Relaxed structures from a DFT study of Y on Zn's site in ZnS (F-43m)

They can include metastable forms and reference structures, such as a clean host or a free molecule. Learned potentials proposed many of the starting structures, and made any amorphous part.

A periodic cell (S27YZn26, charge +1), relaxed in HSE06 with forces of up to 0.24 eV/Å left:
54
Lattice="-8.0852 0 8.0852 0 8.0852 8.0852 -8.0852 8.0852 0" pbc="T T T"
Zn -2.729 2.742 0.033
Zn -5.319 5.333 0.021
Zn -5.392 2.713 2.695
Zn -0.034 2.749 2.733
Zn -5.341 8.075 2.744
Zn -2.757 0.045 2.754
Zn -8.065 5.332 2.766
S -4.042 4.049 4.042
S -6.742 6.745 4.04
S -9.432 9.436 4.046
Zn -5.331 0.046 5.329
Zn -0.024 5.336 5.32
Zn -2.738 8.073 5.348
Zn -8.053 2.741 5.356
Zn -2.695 2.712 5.389
Zn -10.771 5.403 5.4
Zn -5.388 5.403 5.384
Zn -8.088 8.095 5.4
Zn -5.399 10.776 5.399
S -6.737 4.056 6.736
S -9.431 6.742 6.738
S -4.044 6.743 6.74
S -12.122 9.437 6.738
S -6.74 9.432 6.742
S -9.428 12.138 6.742
Zn -5.351 2.749 8.05
Zn -2.766 5.335 8.06
Zn -8.085 5.411 8.085
Zn -10.77 8.095 8.082
Zn -5.4 8.094 8.087
Zn -8.086 10.78 8.084
Y -8.073 16.088 8.097
S -9.434 4.056 9.434
S -12.13 6.745 9.429
S -6.737 6.741 9.432
S -9.429 9.433 9.43
S -4.049 9.438 9.433
S -12.138 12.114 9.45
S -6.743 12.139 9.428
S -14.726 9.541 9.527
S -9.581 14.686 9.579
Zn -10.785 5.404 10.783
Zn -5.399 5.404 10.771
Zn -8.083 8.094 10.769
Zn -10.771 10.776 10.772
S -9.429 6.744 12.128
S -12.124 9.448 12.132
S -6.738 9.437 12.123
S -14.805 12.114 12.117
S -9.448 12.11 12.143
S -12.126 14.807 12.129
S -9.515 9.524 14.742
S -14.676 14.688 14.676
S -12.113 12.11 14.807

A periodic cell (S27YZn26, net moment 1 μB), relaxed in HSE06 with forces of up to 0.19 eV/Å left:
54
Lattice="-8.0852 0 8.0852 0 8.0852 8.0852 -8.0852 8.0852 0" pbc="T T T"
Zn -5.4 5.397 0.083
Y -7.893 7.851 0.249
Zn -5.496 7.954 2.626
Zn -5.405 2.693 2.711
Zn -8.043 5.389 2.732
Zn -2.695 5.388 2.715
Zn -2.787 0.039 2.777
Zn -0.064 2.773 2.77
S -4.056 4.038 4.062
S -6.774 6.719 4.135
S -9.448 9.425 4.072
Zn -5.351 0.043 5.34
Zn -0.049 5.336 5.337
Zn -2.712 2.704 5.408
Zn -5.401 5.386 5.422
Zn -8.107 8.086 5.446
Zn -2.726 8.109 5.393
Zn -5.37 10.744 5.403
S -6.762 4.035 6.744
S -9.451 6.72 6.759
S -4.054 6.735 6.753
S -12.135 9.427 6.759
S -6.748 9.427 6.764
S -9.443 12.124 6.764
Zn -5.357 2.769 8.059
Zn -2.788 5.331 8.072
Zn -8.1 5.387 8.102
Zn -10.762 8.09 8.101
Zn -5.409 8.079 8.104
Zn -8.097 10.764 8.109
Zn -2.709 10.77 8.081
S -9.461 4.034 9.44
S -12.072 6.721 9.433
S -4.061 9.43 9.448
S -6.751 6.724 9.451
S -9.442 9.43 9.46
S -12.137 12.104 9.479
S -6.757 12.091 9.453
S -14.709 9.671 9.587
S -9.677 14.654 9.624
Zn -8.097 8.08 10.794
Zn -10.808 10.744 10.837
Zn -13.496 13.47 10.799
S -9.453 6.738 12.15
S -12.186 9.361 12.109
S -6.758 9.434 12.142
S -14.813 12.105 12.161
S -9.444 12.097 12.154
S -12.139 14.791 12.162
Zn -8.123 10.767 13.499
Zn -10.788 13.439 13.507
S -14.68 14.665 14.624
S -9.438 9.4 14.854
S -12.143 12.103 14.853

A periodic cell (S27YZn26, charge -1), relaxed in HSE06:
54
Lattice="-8.0852 0 8.0852 0 8.0852 8.0852 -8.0852 8.0852 0" pbc="T T T"
Y -7.918 8.031 0.16
Zn -5.942 6.046 0.686
Zn -5.607 7.85 2.405
Zn -5.322 2.698 2.697
Zn -8 5.403 2.707
Zn -2.733 0.065 2.753
S -3.99 4.059 4.048
S -6.741 6.726 4.146
S -9.393 9.456 4.054
Zn -5.308 0.049 5.334
Zn -5.349 5.412 5.401
Zn -8.047 8.111 5.431
Zn -10.733 10.816 5.4
S -6.718 4.051 6.705
S -9.396 6.73 6.703
S -4.001 6.765 6.726
S -12.07 9.451 6.738
S -6.683 9.463 6.721
S -9.378 12.156 6.747
Zn -5.286 2.813 8.021
Zn -8.065 5.407 8.071
Zn -2.706 5.386 8.054
Zn -10.683 8.098 8.064
Zn -5.363 8.117 8.077
Zn -8.022 10.792 8.079
S -9.408 4.027 9.393
S -11.869 6.716 9.415
S -6.703 6.745 9.419
S -9.382 9.46 9.423
S -3.99 9.455 9.411
S -12.074 12.155 9.437
S -6.716 12.046 9.485
S -14.675 9.78 9.552
S -9.595 14.718 9.591
Zn -10.681 5.381 10.786
Zn -8.05 8.107 10.768
Zn -10.79 10.734 10.809
Zn -13.447 13.498 10.782
Zn -8.102 2.831 10.851
S -12.217 9.343 11.997
S -9.386 6.759 12.134
S -6.694 9.451 12.12
S -9.439 12.124 12.109
S -12.087 14.829 12.131
S -14.769 12.15 12.15
Zn -8.049 5.399 13.434
Zn -10.827 8.138 13.364
Zn -13.332 10.786 13.448
Zn -8.083 10.813 13.421
Zn -10.798 13.41 13.515
S -14.647 14.737 14.619
S -9.486 9.483 14.719
S -12.185 12.184 14.838
Zn -10.823 10.868 16.066

A periodic cell (S27YZn26, net moment 1 μB), relaxed in HSE06 with forces of up to 0.11 eV/Å left:
54
Lattice="-8.0852 0 8.0852 0 8.0852 8.0852 -8.0852 8.0852 0" pbc="T T T"
Zn -2.771 2.738 0.054
Zn -2.703 5.398 2.703
Zn -0.056 2.738 2.773
Zn -5.328 8.049 2.756
S -4.043 4.028 4.042
S -6.744 6.724 4.033
S -9.448 9.394 4.04
Zn -8.032 2.737 5.315
Zn -2.747 8.047 5.338
Zn -5.385 5.398 5.379
Zn -8.089 8.081 5.393
Zn -10.793 10.738 5.376
Zn -5.397 10.79 5.397
Zn -8.103 13.435 5.4
S -6.73 4.048 6.731
S -9.431 6.724 6.739
S -4.037 6.722 6.742
S -12.129 9.395 6.721
S -6.735 9.417 6.735
S -9.447 12.074 6.722
Zn -5.311 2.74 8.028
Y -8.07 0.372 8.1
Zn -8.085 5.393 8.085
Zn -10.778 8.081 8.081
Zn -5.394 8.08 8.087
Zn -8.086 10.766 8.084
Zn -10.772 13.433 8.064
Zn -5.4 13.434 8.101
S -9.438 4.048 9.441
S -12.134 6.723 9.428
S -6.738 6.724 9.433
S -9.435 9.418 9.435
S -4.042 9.396 9.448
S -12.106 12.142 9.432
S -6.724 12.078 9.447
S -9.45 14.715 9.441
S -14.577 9.685 9.676
Zn -8.084 8.08 10.776
Zn -5.38 10.74 10.791
Zn -10.773 10.79 10.774
Zn -8.072 13.437 10.768
Zn -13.473 13.472 10.782
Zn -10.755 16.113 10.751
S -9.426 6.722 12.136
S -12.122 9.446 12.134
S -6.723 9.395 12.13
S -14.823 12.142 12.149
S -9.431 12.142 12.11
S -12.128 14.813 12.128
Zn -10.783 13.473 13.472
Zn -13.504 16.113 13.501
S -9.659 9.67 14.598
S -12.145 12.142 14.824
S -14.81 14.714 14.81

A periodic cell (S27YZn26, charge +1), relaxed in DD-RSH-CAM:
54
Lattice="-8.0852 0 8.0852 0 8.0852 8.0852 -8.0852 8.0852 0" pbc="T T T"
Zn -2.732 2.744 0.035
Zn -5.317 5.33 0.022
Zn -5.392 2.713 2.694
Zn -0.035 2.751 2.736
Zn -5.339 8.073 2.746
Zn -2.759 0.046 2.756
Zn -8.064 5.33 2.768
S -4.043 4.05 4.042
S -6.743 6.746 4.041
S -9.432 9.437 4.048
Zn -5.328 0.046 5.326
Zn -0.025 5.333 5.317
Zn -2.739 8.07 5.346
Zn -8.052 2.743 5.354
Zn -2.694 2.712 5.389
Zn -10.77 5.403 5.401
Zn -5.388 5.403 5.384
Zn -8.088 8.095 5.4
Zn -5.399 10.774 5.4
S -6.737 4.058 6.736
S -9.431 6.743 6.739
S -4.046 6.745 6.74
S -12.121 9.438 6.737
S -6.741 9.433 6.742
S -9.427 12.138 6.742
Zn -5.348 2.751 8.048
Zn -2.768 5.332 8.058
Zn -8.085 5.411 8.085
Zn -10.77 8.095 8.082
Zn -5.401 8.094 8.087
Zn -8.086 10.779 8.084
Y -8.072 16.079 8.099
S -9.433 4.059 9.434
S -12.128 6.747 9.428
S -6.738 6.742 9.432
S -9.428 9.433 9.429
S -4.05 9.438 9.433
S -6.744 12.139 9.427
S -14.723 9.545 9.53
S -12.137 12.114 9.454
S -9.584 14.683 9.581
Zn -10.785 5.404 10.783
Zn -5.4 5.404 10.77
Zn -8.083 8.094 10.769
Zn -10.771 10.774 10.771
S -9.429 6.746 12.126
S -6.738 9.438 12.121
S -12.124 9.451 12.132
S -14.801 12.114 12.118
S -9.452 12.111 12.143
S -12.126 14.803 12.129
S -9.518 9.528 14.74
S -14.673 14.684 14.673
S -12.113 12.111 14.803

A periodic cell (S27YZn26, net moment 1 μB), relaxed in DD-RSH-CAM:
54
Lattice="-8.0852 0 8.0852 0 8.0852 8.0852 -8.0852 8.0852 0" pbc="T T T"
Zn -5.4 5.396 0.088
Y -7.896 7.854 0.243
Zn -5.496 7.944 2.627
Zn -5.404 2.692 2.712
Zn -8.036 5.387 2.731
Zn -2.695 5.387 2.717
Zn -2.788 0.04 2.78
Zn -0.063 2.772 2.772
S -4.056 4.039 4.062
S -6.774 6.72 4.14
S -9.448 9.427 4.074
Zn -5.348 0.044 5.339
Zn -0.05 5.334 5.339
Zn -2.712 2.703 5.409
Zn -5.4 5.384 5.423
Zn -8.107 8.088 5.447
Zn -2.733 8.101 5.386
Zn -5.37 10.742 5.401
S -6.762 4.037 6.745
S -9.45 6.721 6.758
S -4.056 6.736 6.756
S -12.133 9.428 6.76
S -6.748 9.43 6.764
S -9.443 12.123 6.764
Zn -5.354 2.768 8.059
Zn -2.786 5.329 8.073
Zn -8.1 5.389 8.104
Zn -10.761 8.09 8.1
Zn -5.412 8.078 8.106
Zn -8.097 10.763 8.109
Zn -2.714 10.775 8.088
S -9.458 4.037 9.442
S -12.068 6.723 9.434
S -4.064 9.43 9.447
S -6.751 6.723 9.454
S -9.443 9.431 9.459
S -12.136 12.105 9.48
S -6.755 12.087 9.453
S -14.708 9.666 9.587
S -9.675 14.655 9.626
Zn -8.097 8.08 10.791
Zn -10.809 10.742 10.837
Zn -13.495 13.468 10.799
S -9.45 6.738 12.147
S -12.19 9.359 12.105
S -6.757 9.432 12.14
S -14.812 12.107 12.161
S -9.447 12.1 12.152
S -12.139 14.789 12.161
Zn -8.117 10.772 13.492
Zn -10.789 13.438 13.508
S -14.678 14.666 14.626
S -9.449 9.409 14.843
S -12.146 12.104 14.851

A periodic cell (S27YZn26, charge -1), relaxed in DD-RSH-CAM:
54
Lattice="-8.0852 0 8.0852 0 8.0852 8.0852 -8.0852 8.0852 0" pbc="T T T"
Y -7.92 8.029 0.163
Zn -5.926 6.025 0.664
Zn -5.599 7.852 2.414
Zn -5.318 2.691 2.699
Zn -7.988 5.415 2.694
Zn -2.732 0.065 2.753
S -3.991 4.058 4.048
S -9.392 9.456 4.055
S -6.736 6.726 4.152
Zn -5.304 0.052 5.332
Zn -5.347 5.409 5.406
Zn -8.046 8.11 5.43
Zn -10.731 10.816 5.4
S -6.721 4.049 6.704
S -9.397 6.73 6.702
S -4.001 6.768 6.727
S -12.069 9.452 6.738
S -6.682 9.462 6.719
S -9.376 12.155 6.748
Zn -5.286 2.813 8.021
Zn -8.066 5.404 8.071
Zn -2.705 5.387 8.052
Zn -10.683 8.098 8.063
Zn -5.363 8.116 8.079
Zn -8.022 10.787 8.078
S -9.408 4.024 9.393
S -11.869 6.718 9.418
S -6.704 6.743 9.418
S -9.385 9.459 9.424
S -3.987 9.453 9.409
S -12.074 12.157 9.437
S -14.678 9.776 9.546
S -6.712 12.036 9.484
S -9.596 14.724 9.585
Zn -10.68 5.378 10.788
Zn -8.049 8.107 10.767
Zn -10.79 10.736 10.809
Zn -13.447 13.498 10.783
Zn -8.102 2.828 10.852
S -12.222 9.344 11.995
S -9.388 6.762 12.134
S -6.697 9.452 12.122
S -9.439 12.134 12.104
S -12.086 14.828 12.131
S -14.769 12.15 12.151
Zn -8.052 5.397 13.432
Zn -10.828 8.139 13.366
Zn -8.089 10.814 13.42
Zn -13.333 10.79 13.454
Zn -10.802 13.409 13.519
S -14.654 14.746 14.615
S -9.485 9.481 14.727
S -12.203 12.202 14.854
Zn -10.829 10.872 16.065

A periodic cell (S27YZn26, net moment 1 μB), relaxed in DD-RSH-CAM with forces of up to 0.10 eV/Å left:
54
Lattice="-8.0852 0 8.0852 0 8.0852 8.0852 -8.0852 8.0852 0" pbc="T T T"
Zn -2.773 2.737 0.058
Zn -2.702 5.398 2.702
Zn -0.06 2.737 2.776
Zn -5.329 8.049 2.755
S -4.043 4.031 4.042
S -6.746 6.726 4.032
S -9.451 9.391 4.041
Zn -8.028 2.736 5.312
Zn -2.745 8.046 5.34
Zn -5.386 5.398 5.38
Zn -8.089 8.079 5.394
Zn -10.793 10.737 5.375
Zn -5.397 10.789 5.397
Zn -8.104 13.433 5.402
S -6.731 4.049 6.732
S -9.431 6.724 6.739
S -4.038 6.722 6.744
S -12.129 9.392 6.718
S -6.735 9.418 6.735
S -9.447 12.072 6.722
Zn -5.307 2.74 8.025
Y -8.07 0.382 8.1
Zn -8.085 5.392 8.085
Zn -10.776 8.079 8.081
Zn -5.395 8.079 8.087
Zn -8.086 10.764 8.085
Zn -10.771 13.432 8.062
Zn -5.401 13.432 8.103
S -9.438 4.05 9.44
S -12.134 6.724 9.426
S -6.738 6.725 9.432
S -9.436 9.418 9.436
S -12.107 12.145 9.434
S -6.725 12.076 9.447
S -9.432 14.719 9.423
S -4.043 9.393 9.45
S -14.583 9.683 9.67
Zn -10.747 16.108 10.744
Zn -8.084 8.079 10.776
Zn -5.38 10.74 10.792
Zn -10.772 10.789 10.774
Zn -8.071 13.435 10.767
Zn -13.472 13.474 10.784
S -9.424 6.723 12.136
S -12.121 9.448 12.134
S -6.721 9.392 12.129
S -14.821 12.144 12.148
S -9.433 12.144 12.111
S -12.128 14.818 12.128
Zn -10.784 13.475 13.471
Zn -13.512 16.107 13.508
S -9.653 9.668 14.603
S -12.144 12.143 14.822
S -14.827 14.718 14.828
